First-principles data

DFT (r2SCAN) predicts that a monoclinic SrTlO<sub>2</sub>Br(001) slab [P2<sub>1</sub>/m, monoclinic] (16.4 Å thick layer) has an electron affinity of 3.35 eV.

DFT (r2SCAN) predicts that a monoclinic CdSbO<sub>2</sub>Cl(010) slab [P2<sub>1</sub>/m, monoclinic] (8.0 Å thick layer) has an electron affinity of 3.38 eV.

DFT (r2SCAN) predicts that a monoclinic Ge<sub>2</sub>Si(100) slab [P2<sub>1</sub>, monoclinic] (slab thickness 11.7 Å, H-passivated) has an electron affinity of 3.67 eV.

DFT (r2SCAN) gives a monoclinic Sr<sub>2</sub>CdTeO<sub>6</sub>(010) slab [C2/m, monoclinic] (8.6 Å thick layer) an electron affinity of 4.44 eV.

mBEEF gives an orthorhombic HgZnTe<sub>2</sub>(100) slab [Pmn2<sub>1</sub>, orthorhombic] (8.9 Å thick layer) an electron affinity of 4.17 eV.

rVV10 predicts that a 2D form of orthorhombic InPbClI<sub>2</sub> [Cmcm, orthorhombic] (thickness 1 layer) has an electron affinity of 3.60 eV.

DFT (r2SCAN) predicts that a tetragonal Ba<sub>2</sub>GeO<sub>4</sub>(001) slab [I4/mmm, tetragonal] (6.5 Å thick layer) has an electron affinity of 0.65 eV.

DFT (r2SCAN) gives a rhombohedral MgCN<sub>2</sub>(10-10) slab [R-3m, rhombohedral] (4.7 Å thick layer) an electron affinity of 3.44 eV.

Experiment gives WS2 (R3m) an electron affinity of 3.62 eV (film, 1 layer, inverse photoemission with UPS). r2SCAN+D3(BJ) gives a 2D form of 2H-WS<sub>2</sub> [P6<sub>3</sub>/mmc, hexagonal] (4 monolayers) an electron affinity of 4.01 eV.

hybrid DFT (HSE06) predicts that a (001)-cut slab of RbTiSe<sub>2</sub> (film thickness ~8 Å, plane indexed on the ordered lattice, S replacing the outermost Se atoms) has an electron affinity of 3.27 eV.

As measured, Sb2Se3 (Pnma) has an electron affinity of 4.15 eV. TM gives a sheet of Sb2Se3 [P21/c] (2 layers) an electron affinity of 4.15 eV.

N12 predicts that a sheet of In2GaTeSe2 (remark: doubtful) has an electron affinity of 3.84 eV.